Simulation summary

- litharge (PbO), +2% [100] uniaxial strain: DFT-HSE06 theoretical E_gap 1.9 eV; vs measured: PbO (P4/nmm): band gap = 1.94 eV (an indirect gap, at 300 K, by optical absorption, on a single crystal)
- CeBr₃ [P6₃/m, No. 176]: Hartree-Fock highest spin magnetic moment among all atomic sites 0.988 Bohr magnetons
- Ca₄Fe₄P₄CN₃ [I4mm, No. 107]: DFT-PBEsol a 5.121 Å, lattice constant c 16.24 Å, calculated density 4.380 g cm⁻³, mean nearest-neighbor separation 1.968 Å
- KSiN₅O₂ [P2₁/c, No. 14]: MACE-MPA-0 (machine-learned potential) lowest zone-center optical phonon frequency (negative if imaginary) 20.44 cm^-1
- HfFe2Pd9 [P4/mmm]: DFT-HSE06 (remark: doubtful: it includes the strain energy of another functional's geometry) E_form -0.6 eV atom⁻¹
- rhombohedral Al₄C₃, +1.12% shear, axes [0001] and [11-20]: DFT-HSE06 theoretical E_gap 2.2 eV; vs measured: unstrained Al4C3 (R-3m): band gap = 2.3 eV (single crystal, optical absorption)
- HfN [P6₃/mmc, No. 194], -0.75% [0001] uniaxial strain: PET-OMAD-S (machine-learned potential) cell volume per atom 11 Å^3/atom; vs measured: unstrained HfN (Fm-3m): volume = 11.53 Å³/atom (diffraction)
- Zr₃MoRu₂Si₃ [Amm2, No. 38], under uniaxial strain of -1.5% in the [001] direction, other dimensions fixed: DFT-r2SCAN mean nearest-neighbor separation 2.570 Å, shortest Si–neighbor distance in the first coordination shell 2.433 Å, longest center-to-vertex distance in the Si coordination polyhedron 2.813 Å
- V₅CuC₂ [Immm, No. 71], keeping the V₅AuC₂ lattice: DFT-r2SCAN mean nearest-neighbor separation 2.176 Å, Cu-site bond length averaged over the 10 nearest neighbours 2.693 Å
- Pb₃S₂Te [C2/m, No. 12], Immm ordered phase: DFT-PBEsol cell volume per atom 28 Å^3/atom
- Co₄Ni₃Pd [P2/m, No. 10]: DFT-PBEsol net magnetization 1.1 μB/atom
- BeMg₂SSe₂ [Imm2, No. 44]: DFT-r2SCAN E_form -1.3 eV atom⁻¹
- Li₂TlAsS₄ [I-42m, No. 121], (100)-plane biaxial strain: +1.5%: DFT-r2SCAN energy at which optical absorption first reaches 10 per micrometre 3.192 eV, power reflection coefficient at 589 nm 21.15 %, n(589 nm) 2.701, extinction coefficient at 589 nm 0.066, n(193 nm) 2.203, extinction coefficient at 193 nm 1.904
- Pb₂Mg₂SSe₃ [P3m1, No. 156]: GLLB-SC (remark: doubtful) orientationally averaged effective hole mass (harmonic average) 0.670 m₀
- PF₃ [Ama2, No. 40], 8 GPa: MACE-MPA-0+D3(BJ) (machine-learned potential) cell volume per atom 13 Å^3/atom
- Cs₂K₂HgSb₂ [R-3m, No. 166]: DFT-PBEsol bulk modulus 12 GPa
- MgV₃Fe₈ [R3m, No. 160], keeping the MgTa₃Fe₈ lattice: DFT-r2SCAN (remark: doubtful) theoretical E_gap 0.0 eV
- Cd2Mg4S5Se [P3m1], +4.5% shear strain between [11-20] and [0001]: DFT-PBEsol orientationally averaged effective hole mass (harmonic average) 0.439 m₀, strain energy E_s 2.257 meV per atom, shear stress τ 0.672 GPa
- MgCuAs [I4₁md, No. 109]: r²SCAN-L (remark: doubtful: it includes the strain energy of another functional's geometry) E_form -0.2 eV atom⁻¹
- Sr₂FeO₃H [Immm, No. 71]: rMS-RPBEl net magnetization 0.3 μB/atom
- Ti2Co4InAl [P4/mmm]: MACE-MPA-0 (machine-learned potential) bulk modulus 158 GPa
- PtIr₄Al₅ [P4/m, No. 83]: PET-OMat-S (machine-learned potential) (remark: without LO-TO splitting) maximum zone-center phonon frequency (no LO-TO splitting) 358 cm^-1
- Co4Cu3Ni [Immm]: DFT-PBEsol D(E) averaged from about 0.2 eV below to about 0.2 eV above E_F 1.052 states/eV per atom, spin polarization P close to the Fermi level -73.07 %, highest spin magnetic moment among all atomic sites 1.607 Bohr magnetons
- NbTiN [P4/nmm, No. 129], keeping the NbCrN lattice: DFT-PBEsol D(E) averaged from about 0.2 eV below to about 0.2 eV above E_F 0.614 states/eV per atom, Voigt–Reuss–Hill shear modulus 122.9 GPa, VRH-averaged elastic modulus E 323.2 GPa, c11 500.3 GPa, c12 302.7 GPa, c13 224.9 GPa
- Ba₃ZnP₂O [P4/mmm, No. 123]: DFT-r2SCAN orientationally averaged effective hole mass (harmonic average) 0.385 m₀
- CaC₂ [I4/mmm, No. 139], (110)-plane biaxial strain: -3.6%: DFT-PBEsol a 3.781 Å, lattice constant c 6.117 Å, calculated density 2.437 g cm⁻³, mean nearest-neighbor separation 1.647 Å, shortest Ca–neighbor distance in the first coordination shell 2.431 Å, longest center-to-vertex distance in the Ca coordination polyhedron 2.809 Å; vs measured: unstrained CaC2 (I, tetragonal, I4/mmm): a = 3.89, c = 6.38 Å; unstrained CaC2 (I4/mmm): density = 2.22 g/cm³ (specific gravity)
- PuIr2Si2 [P4/nmm], +2.25% uniaxial strain along [110]: DFT-PBEsol (remark: not the ground state) average Poisson strain -0.731 %
- ordered Sr₁.₅Ca₁.₅Zn [Pmma, No. 51]: WC (remark: doubtful: it includes the strain energy of another functional's geometry) E_form 0.0 eV atom⁻¹
- IrHgSe4 [P2/m]: DFT-PBEsol cell volume per atom 22 Å^3/atom
- InGa2B2As5 [R3m]: MACE-MPA-0 (machine-learned potential) E_form 0.1 eV atom⁻¹
- rhombohedral BiFeO3 [R3c], -1% biaxial strain in the (11-20) plane: HISS effective mass of electrons 1.49 m₀
- GaAl₄N₂As₃ [I-4m2, No. 119]: HISS theoretical minimum direct energy gap 0.317 eV